We ran GFN1-xTB (tight binding) on hexagonal ordered MoS0.5Se1.5 [P-6m2] ((0001) in-plane biaxial strain of -0.5%) (remark: doubtful: it relaxed to a cell whose proportions differ from the given one's by over 8%) and found that its volume is 19.5 Å³/atom.

We ran DFT (PBE) on orthorhombic AgCaAlAs2 [Pmmm] and found that its density of states within about 0.2 eV of the Fermi level is 0.347 states/eV per atom.

When rhombohedral ordered Ge0.6Si0.4 [R3m] ((0001) in-plane biaxial strain of -1.6%) is calculated with DFT (PBE), the lattice constant a is 3.918 Å, the lattice constant c is 49.03 Å, the density is 4.189 g/cm³, the mean distance to the nearest neighbour is 2.404 Å, the shortest distance from Ge to its first shell of neighbours is 2.405 Å and the longest distance from Ge to its first shell of neighbours is 2.485 Å.

When Ba2ZrSnO6 [P4/mmm] (+2.4% biaxial strain in the (001) plane) is calculated with HSE06@PBE, the calculated band gap is 3.42 eV. Measurements on unstrained BaZr0.5Sn0.5O3 (alloy, Pm-3m) find a band gap of 4.2 eV (UV-vis diffuse reflectance at room temperature).

We ran DFT (PBEsol) on CaSrNF [R3m] (remark: without LO-TO splitting) and found that its highest zone-center phonon frequency is 453 cm-1.

When BaSrTi2O6 [Fm-3m] is calculated with DFT (PBE), the formation energy is -3.27 eV/atom.

We ran DFT (PBE) on orthorhombic HfSnO2Te2 [Cmmm] (at 16 GPa) and found that its density of states within about 0.2 eV of the Fermi level is 0.236 states/eV per atom.

We ran DFT (PBEsol) on tetragonal CoAgAl2 [P4/mmm] and found that its lattice constant a is 2.850 Å, its lattice constant c is 6.704 Å, its density is 6.733 g/cm³, its mean distance to the nearest neighbour is 2.540 Å, its shortest distance from Ag to its first shell of neighbours is 2.810 Å and its longest distance from Ag to its first shell of neighbours is 2.850 Å.

We ran DFT (PBE) on hexagonal Rb3Cl2Br [P-6m2] (uniaxial strain ε = -2.4% along [0001]) and found that its lattice constant a is 4.699 Å, its lattice constant c is 12.21 Å, its density is 2.895 g/cm³, its mean distance to the nearest neighbour is 3.371 Å, its shortest distance from Br to its first shell of neighbours is 3.446 Å and its longest distance from Br to its first shell of neighbours is 3.446 Å.

We ran DFT (PBEsol) on orthorhombic MoAg [Cmmm] (uniaxial strain ε = -1.5% along [100]) and found that its lattice constant a is 3.302 Å, its lattice constant b is 4.094 Å, its lattice constant c is 4.666 Å, its density is 10.73 g/cm³, its mean distance to the nearest neighbour is 2.630 Å and its shortest distance from Ag to its first shell of neighbours is 2.630 Å.

When orthorhombic Zn3PBi [Pmm2] ((001) in-plane biaxial strain of +2.4%) is calculated with DFT (PBEsol), the volume is 21.9 Å³/atom.

We ran DFT (LDA) on rhombohedral ScAlO3 [R32] (at 8 GPa) and found that its mean electron effective mass is 1.77 m_e.

When tetragonal ZrPtNiSi2 [I-4m2] is calculated with MACE-MPA-0 (machine-learned potential), the lowest optical phonon at the zone centre (negative if imaginary) is 99.37 cm⁻¹.

When cubic InTe [Fm-3m] (uniaxial strain ε = -3% along [001]) is calculated with PBE+D3(BJ), the lowest optical phonon at the zone centre (negative if imaginary) is 75.95 cm⁻¹.

When trigonal NbWS2Se2 [P3m1] is calculated with DFT (LDA) (remark: doubtful), the density of states within about 0.4 eV of the Fermi level is 0.377 states/eV per atom.

When Cs2VPbCl6 [Fm-3m] is calculated with PET-OMat-S (machine-learned potential), the shear modulus (Hill average) is 12.26 GPa, the Young's modulus (Hill average) is 31.83 GPa, the elastic constant C11 is 56.61 GPa, the elastic constant C12 is 11.07 GPa and the elastic constant C44 is 7.89 GPa.

We ran DFT (PBE) on a 2D sheet of Bi2InSbTe6 (biaxial in-plane strain ε = +1%) and found that its energy relative to the unstrained cell is 1.130 meV/atom and its mean in-plane stress, positive in tension is 0.652 N/m.

We ran DFT (PBEsol) on ZrO2 [P42/nmc] and found that its density is 6.145 g/cm³, its mean distance to the nearest neighbour is 2.077 Å, its lattice constant a is 3.587 Å, its lattice constant c is 5.176 Å and its shortest distance from Zr to another atom is 2.077 Å. Measurements on it find a density of 6.1 g/cm³ (tetragonal, high-temperature form) and a = 5.11 Å (tetragonal, face-centred fluorite-type cell).

When a 2D sheet of ordered PdTe0.5Se0.5S (biaxial in-plane strain ε = -1%) is calculated with DFT (PBE) (remark: doubtful), the electron affinity is 3.90 eV.

When cubic Pt [Fm-3m] is calculated with DFT (PBE), the elastic constant C44 is 66.51 GPa. In experiments on it, the C44 is 77 GPa (fcc).

When monoclinic LiCu4BiO4 [C2] is calculated with DFT (PBEsol), the bulk modulus is 64 GPa.

We ran DFT (PBE) on cubic MnGa4 [Im-3m] (+2.4% equibiaxial strain in (001), other strain components zero) and found that its net magnetic moment is 0.00 μB/atom.

We ran PET-OMAD-S (machine-learned potential) on orthorhombic Ca2Si (+3.6% shear deformation between [100] and [010]) and found that its lowest optical phonon at the zone centre (negative if imaginary) is 94.50 cm⁻¹.

We ran RPBE on orthorhombic PtCu3Al8 [C222] (-3% equibiaxial strain in (100), other strain components zero) and found that its calculated band gap is 0.00 eV.

We ran PBE+D3(BJ) on trigonal HfSSe [P3m1] (+4.5% shear deformation between [1-100] and [11-20]) and found that its mean distance to the nearest neighbour is 2.567 Å, its shortest distance from Se to its first shell of neighbours is 2.650 Å and its longest distance from Se to its first shell of neighbours is 2.692 Å.

We ran DFT (PBEsol) on rhombohedral ordered LiTa0.5Nb0.5O3 [R3] ((0001) in-plane biaxial strain of -1%) (remark: doubtful) and found that its mean electron effective mass is 1.39 m_e.

We ran DFT (PBEsol) on hexagonal Ca2Ge [P63/mmc] and found that its lattice constant a is 5.063 Å, its lattice constant c is 6.918 Å, its density is 3.304 g/cm³ and its mean distance to the nearest neighbour is 3.081 Å.

When tetragonal ordered GaSb0.25As0.5P0.25 [P-42m] is calculated with PBE+D3(BJ), the calculated smallest direct gap is 0.167 eV.

When cubic Li3Pb [Fm-3m] is calculated with DFT (PBEsol), the volume is 18.2 Å³/atom. Measurements on it find a volume of 18.69 Å³/atom (diffraction).

We ran MACE-MPA-0 (machine-learned potential) on cubic Pd3Fe [Pm-3m] (same cell size and shape as Ni3Fe) and found that its bulk modulus is 609 GPa. As measured, Pd3Fe (atomically ordered cubic (Cu3Au type), Pm-3m) has a bulk modulus of 188 GPa (single crystal, high-pressure single-crystal neutron diffraction).

We ran HSE06@PBE on In3AlGa2P6 [P31m] and found that its calculated smallest direct gap is 1.763 eV.

When a sheet of ScBiSe2Te is calculated with HSE06+D3(BJ), the calculated smallest direct gap is 1.237 eV.